Computed values

According to HSE06 hybrid DFT, L-SbOF (Pnma) has a static permittivity of 21.
According to r2SCAN meta-GGA, intermetallic BaAg<sub>7</sub>Al (Imm2) has a highest vibration at Γ, without the longitudinal shift of 271 cm⁻¹, a lowest optical vibration of 32 cm⁻¹ and a frequency of Ba in step with its own copies of 59 cm⁻¹.
According to Boltzmann equation in r2SCAN, Cs5SiBiAs2 (Pnma) (temperature: 300) has a mean lattice thermal conductivity in r2SCAN at 300 K of 0.26 W/(m K), a lattice thermal conductivity in its worst direction at 300 K by the Boltzmann equation in r2SCAN of 0.22 W/(m K), a ratio of the best direction's lattice thermal conductivity to the worst's at 300 K by the Boltzmann equation in r2SCAN of 1.41, a mean width of the phonons, as a share of their frequency, at 300 K by the Boltzmann equation in r2SCAN of 5.19 % and a share of the lattice thermal conductivity that is tunnelling between modes at 300 K by the Boltzmann equation in r2SCAN of 42.30 %.
According to optB86b-vdW, intermetallic Pd<sub>2</sub>Pt (C2/m) has a density of 15.03 g/cm³, an energy above competing phases of 2 meV/atom and a states at Fermi level of 2.18 per eV per atom.
At the r2SCAN meta-GGA level, SnGeO<sub>3</sub> (R-3) shows a shear modulus of 27 GPa and a Young's modulus of 64 GPa.
According to r2SCAN+rVV10, intermetallic CsBa<sub>3</sub> (Fm-3m) has a plasma frequency along a of 1.71 eV, a plasma frequency along b of 1.71 eV, a plasma frequency along c of 1.71 eV and a highest plasma frequency of any direction of 1.71 eV.
At the r2SCAN meta-GGA level, HgInO2 (R-3m) shows a width of the clear window above the lowest plasmon of 1.56 eV, a width of the hyperbolic range of photon energy of 0.42 eV, a chroma C* of 10, a lightness L* of 52, a redness a* of 0.00 and a yellowness b* of -10.
At the r2SCAN meta-GGA level, CuZnS2 (R3m) shows a share of sunlight that a flat surface absorbs of 76 %, a transmittance of daylight through a film 10 nm thick of 82 %, a reflectance at 633 nm of 16 %, a mean ε2 of the transitions between bands from 800 to 2500 nm of 3.0, a mean absorption of a small sphere in water from 700 to 1350 nm of 11.0 μm² per μm³ and a mean absorption of a small sphere in water from 400 to 700 nm of 4.3 μm² per μm³.
At the G0W0@r2SCAN, with spin-orbit coupling where it matters, averaged at 300 K, over all directions level, BaTa<sub>2</sub>O<sub>6</sub> (barium tantalum oxide) (P4/mmm) shows a mean electron mass by G0W0 of 0.44 mₑ.
According to r2SCAN meta-GGA, intermetallic HfPdAu (I4mm) has a shear modulus of 67 GPa and a Young's modulus of 177 GPa.
When CuAlO2 (R-3m) is measured, the volume is 10.04 Å³/atom (diffraction). At the r2SCAN+U level, beta-CuAlO<sub>2</sub> shows a volume of 11 Å³ per atom.
At the r2SCAN0 level, Y<sub>2</sub>ZrO<sub>5</sub> (yttrium zirconium oxide) (Cmcm) shows an energy of formation of -3.9 eV per atom.
At the r2SCAN meta-GGA level, BaSr<sub>3</sub>OTe<sub>3</sub> (P4/nmm) shows a shear modulus of 10 GPa and a Young's modulus of 27 GPa.
At the HSEsol level, InAlTe<sub>2</sub> (indium aluminum telluride) (P6<sub>3</sub>mc) shows a volume of 33 Å³ per atom.
At the r2SCAN meta-GGA level, intermetallic MnFeNi<sub>6</sub> (Fm-3m) shows a net moment of 1.4 μB per atom.
At the r2SCAN+rVV10 level, BiAs (bismuth arsenide) (R3m) shows an energy of formation of 0.0 eV per atom.